Calculated properties

compound  space group  system  functional  remark  result  experimental value
MoSeTe  #187  -  PBE+D3(BJ)  -  stiffness matrix element C13 14.61 GPa; stiffness matrix element C33 67.52 GPa; stiffness matrix element C44 26.16 GPa  -
Pb3ZrTi2O9  #25  (010)-plane biaxial strain: +3%  vdW-DF-C09  -  atomic volume 13.7 Å3/atom  -
LiNbO2  P63/mmc  at 4.5 GPa  LDA  -  orientationally averaged effective hole mass (harmonic average) 0.597 m0  -
Pb2TiTaO6  #123  -  PBEsol  -  density 9.686 g/cm3; average nearest-neighbor distance 2.132 Å; lattice parameter along the a axis 3.985 Å; lattice constant c 7.979 Å; ⟨d_NN⟩ (Pb site, 12-fold coordination) 2.823 Å  -
Ga2SeTe2  -  nanosheet, in the Sb2SeTe2 lattice  r2SCAN  doubtful  WF 5.69 eV  -
HfZr2TiN4  #12  uniaxial [001] strain of +1%  r2SCAN  -  D(E) averaged from about 0.2 eV below to about 0.2 eV above E_F 0.367 states/eV per atom; E(ε) − E(0) 1.234 meV per atom; tension-positive uniaxial stress 3.543 GPa  -
HfCrGa4  Pmmm  -  PBE  -  density 8.318 g/cm3; average nearest-neighbor distance 2.653 Å; lattice parameter along the a axis 2.967 Å; unit-cell edge length b 4.205 Å; lattice constant c 8.151 Å; ⟨d_NN⟩ (Cr site, 14-fold coordination) 2.940 Å  -
Mg5ZnO6  #12  under biaxial strain of -3% in the (001) plane, other dimensions fixed  WC  -  computed energy gap 3.76 eV  -
NaFeGe3O8  #2  -  r2SCAN  -  largest local spin magnetic moment μ_spin 4.070 μ_B  -
Ga3NSe3  #189  external pressure of 3 GPa  HSE06@PBE  -  computed direct gap E_g,dir 1.295 eV  -
ZrTiSn2S8  -  nanosheet, +1.5% equibiaxial in-plane strain  HSE06  -  computed energy gap 1.07 eV  -
Hf2Ti7  Amm2  -  SCAN  -  D(E) averaged from about 0.2 eV below to about 0.2 eV above E_F 0.816 states/eV per atom  -
Re3Mn3Pt2  #38  -  WC  doubtful  D(E) averaged from about 0.2 eV below to about 0.2 eV above E_F 0.457 states/eV per atom  -
SrPbTi2O6  #123  -  LDA  -  atomic volume 11.6 Å3/atom  -
Cd6S3Se2Te  Cm  -1.5% uniaxial strain along [001]  HSE06@PBE  -  computed direct gap E_g,dir 1.335 eV  -
GdMn4In8  #139  -  PBE+U  -  lattice parameter along the a axis 9.739 Å; lattice constant c 5.721 Å  -
KCuH2S2  #115  external pressure of 8 GPa  PET-OMat-S (machine-learned potential)  -  atomic volume 14.5 Å3/atom  -
CsCl-type RuAl  -  -  CHGNet 0.3.0 (machine-learned potential)  without LO-TO splitting  highest Γ-point phonon frequency 164 1/cm  -
rock-salt AlN  -  -  r2SCAN  doubtful: it includes the strain energy of another functional's geometry  total-energy difference E − E_P63/mmc 46.61 meV per atom  -
ScGaAl2N4  Pm  -  PBE  -  atomic volume 11.9 Å3/atom  -
Pt3Ni3Ge2Si  #6  -  PET-OMat-S (machine-learned potential)  -  atomic volume 13.8 Å3/atom  -
Heusler TiCo2Sn  #225  -  r2SCAN  -  atomic volume 13.9 Å3/atom  volume 14.02 Å³/atom (diffraction)
In4As3P  #215  -  PET-MAD-S 1.6 (machine-learned potential)  -  atomic volume 27.7 Å3/atom  -
PtP2  #15  -  HSE06  -  computed energy gap 0.66 eV  -
Si3Ge3N8  #6  shear strain of +4.5% between the [100] and [010] directions  HSE06@PBE  -  computed energy gap 4.54 eV  -
Ga2SeS  #187  -  LDA  -  atomic volume 22.2 Å3/atom  -
GeSiO4  #119  in the SnSiO4 lattice  PBEsol  -  softest optical mode frequency at q = 0 (negative if unstable) 164.0 1/cm  -
B2 WMo  -  -  PBE  -  atomic volume 16.0 Å3/atom  -
Hf6C5  #12  -  PET-OMat-S (machine-learned potential)  -  bulk modulus K 204 GPa  -
CaPbAl4Se8  #89  -  PET-MAD-S 1.6 (machine-learned potential)  without LO-TO splitting  highest Γ-point phonon frequency 446 1/cm  -
AgPO3  #227  -  PBE  doubtful: the gap is so narrow that the bands may be inverted  m_e* 0.29 m0  -
InAlTe3  P63/mmc  at 2 GPa  PBE+D3(BJ)  doubtful  D(E) averaged from about 0.2 eV below to about 0.2 eV above E_F 0.129 states/eV per atom  -